Calculated properties

* SrO (strontium oxide) (P6₃/mmc): HSE06 computed smallest direct gap 4.54 eV, computed band gap with SOC 4.54 eV, theoretical density 5.10 g/cm^3, decomposition energy ΔEd (compound minus competing phases) 94 meV/atom; vs lab value: SrO (NaCl type, Fm-3m): smallest direct gap = 5.79 eV (single crystal, 2 K, direct gap at X point); SrO (phase not stated): band gap = 5.7 eV (indirect, approximate); SrO (rock-salt, Fm-3m): density = 5.1 g/cm³
* YAl2N3 (Cmc21): HSE06 computed energy gap 3.38 eV
* elpasolite cesium sodium bismuth chloride: HSE06 computed smallest direct gap 4.87 eV, computed band gap with SOC 3.72 eV; vs lab value: optical gap = 3.42 eV (UV-vis absorption)
* MgZn3Pt2O8 (Cmm2), (110) surface: r2SCAN surface energy 1.58 J m-2
* Zr₇N₈ (R3̄m): r2SCAN mean atomic volume 12.2 Å³/atom
* Co₅As (P4/mmm): r2SCAN mean atomic volume 12.9 Å³/atom
* CsK₇Si₈ (P23): HSE06 computed energy gap 1.84 eV
* Ba2FeTaO6 (P4/mmm), ion: H, by: interstitial, directions: 1: a search for hops corrected in HSE06 (with a learned potential, which alone relaxed some or all structures) lowest barrier to long-range interstitial H migration with the HSE06 hybrid functional 0.28 eV
* Ca₂La₃Si₃ (P6₃/mcm): r²SCAN+rVV10 mean atomic volume 28.6 Å³/atom
* KNiV₃O₉ (P6̄c2): PBEsol computed energy gap 1.12 eV
* Hf₂RuGe₂ (Cmmm): r2SCAN mean atomic volume 17.1 Å³/atom
* Pb₄MgSe₅ (C2/m): HSE06 computed smallest direct gap 1.26 eV, computed band gap with SOC 0.51 eV
* Na₂₂Ge₄S₉ (P1): r2SCAN computed energy gap 1.10 eV
* MgPdSi (Pnma): r2SCAN mean atomic volume 16.1 Å³/atom
* Mn₂AlO₆ (Pbcn): r2SCAN modulus of rigidity (G) 135 GPa, Young's modulus E 338 GPa
* Ca₅Au₂Tl₄(710) surface (Pbam): r2SCAN surface energy 0.80 J m-2